At the DSH level, GeO8Si2Ti in No. 71 (+0.8% (001) biaxial strain) shows a calculated smallest direct gap of 4.954 eV.

At the HISS level, Zn4SeS2Te in I-4 shows a calculated smallest direct gap of 2.989 eV.

According to r2SCAN, half-Heusler ScPdSb in F-43m (+1.5% biaxial strain in the (001) plane) has a calculated smallest direct gap of 1.170 eV.

According to HSE06, LaO4P in No. 88 (same cell size and shape as LaAsO4) has a calculated smallest direct gap of 6.486 eV. As measured, unstrained LaO4P (P21/c) has a band gap of 8.7 eV.

At the HSE06 level, CuIn3Sb2Te2 in P-4m2 (-3% uniaxial strain along [100], other dimensions held) shows a calculated smallest direct gap of 0.543 eV.

According to r2SCAN, Ca5Se4Te in No. 87 (-1% (001) biaxial strain) has a calculated smallest direct gap of 2.822 eV.

According to HSE06, PtSbSc in No. 216 (same cell size and shape as YPtSb) has a calculated smallest direct gap of 0.637 eV.

According to WC, Br3Ir in No. 12 has a calculated smallest direct gap of 1.455 eV.

At the r2SCAN+D4+SOC level, Al8P5Sb3 in No. 6 (ε_biax = +2.25% in the (010) plane, all other strains zero) shows a calculated smallest direct gap of 0.827 eV.

At the TASK level, BiInO6SbSc in No. 146 (at p = 4 GPa) shows a calculated smallest direct gap of 4.214 eV.

At the r2SCAN+D3(BJ)-ATM+SOC level, zircon LuO4V (+1.2% uniaxial deformation along [001]) shows a calculated smallest direct gap of 3.293 eV. As measured, unstrained LuO4V (I41/amd) has a band gap of 3.8 eV (single crystal).

According to LDA, Cl2LiTl in No. 63 (ε_biax = +3% in the (010) plane, all other strains zero) has a calculated smallest direct gap of 3.586 eV.

At the HISS level, orthorhombic tridymite (O2Si) in No. 20 shows a calculated smallest direct gap of 8.405 eV. As measured, O2Si (P42/mnm) has an optical gap of 8.75 eV (single crystal, 290 K, optical absorption threshold).

At the evGW0@r2SCAN level, CSi in No. 187 (-3% uniaxial deformation along [0001]) shows a calculated smallest direct gap of 2.731 eV. In the lab, unstrained CSi (3C, F-43m) shows a smallest direct gap of 6.0 eV (298 K).

According to HSE06, alpha-PbO2-type H2Mg (starting space group Pbcn) has a calculated smallest direct gap of 4.891 eV.

According to DD-r2SCANH, rhombohedral S2W (at p = 1.5 GPa) has a calculated smallest direct gap of 2.418 eV. Measurements on S2W (3R, R3m) at ambient pressure find a smallest direct gap of 2.06 eV (77 K, A exciton transition energy, exciton binding not added).

According to GW (G0W0@r2SCAN), FScSe in No. 12 (+2.25% (001) biaxial strain) has a calculated smallest direct gap of 3.413 eV.

At the GFN1-xTB (tight binding) level, C5Si4Ti in No. 82 (+3.6% (001) biaxial strain) shows a calculated smallest direct gap of 1.152 eV.

At the HSE06 level, B3 MgSe (+2.4% (111) biaxial strain) shows a calculated smallest direct gap of 3.311 eV. Measurements on unstrained MgSe (zinc blende, F-43m) find a band gap of 4.05 eV (300 K).

At the GW (G0W0@r2SCAN) level, Cd2HgS3 in No. 186 shows a calculated smallest direct gap of 1.324 eV.

At the PBEsol level, Zn2Cd2STe3 in C2 shows a calculated smallest direct gap of 0.822 eV.

According to HSE06, Ge2Si5Sn in No. 121 has a calculated smallest direct gap of 1.054 eV.

At the RS-DDH level, CdCsLiSe2 in No. 119 (same cell size and shape as CsLiCdS2) shows a calculated smallest direct gap of 3.117 eV.

According to HSE06+D3(BJ), CdI2-type HfS2 (at p = 6 GPa) has a calculated smallest direct gap of 2.416 eV.

According to r2SCAN, NaMgRhH6 in F-43m has a calculated smallest direct gap of 3.853 eV.

According to HSE06+D3(BJ), Hf3S2Se3Te in No. 8 has a calculated smallest direct gap of 0.746 eV.

According to ωB97X, stannite-type CdCu2GeTe4 has a calculated smallest direct gap of 4.695 eV.

According to HSEsol, Ga2InP3 in No. 119 (-1.5% (001) biaxial strain) has a calculated smallest direct gap of 2.065 eV.

At the WC level, KNaO6Ta2 in No. 225 shows a calculated smallest direct gap of 2.229 eV.

According to DD-PBE0+SOC, Ga2Al3As5 in I-4m2 has a calculated smallest direct gap of 1.782 eV.

At the SCAN0 level, Li2O3Ti in No. 65 shows a calculated smallest direct gap of 5.649 eV.

According to HSE06, Cd2Hg2STe3 in P3m1 has a calculated smallest direct gap of 0.239 eV.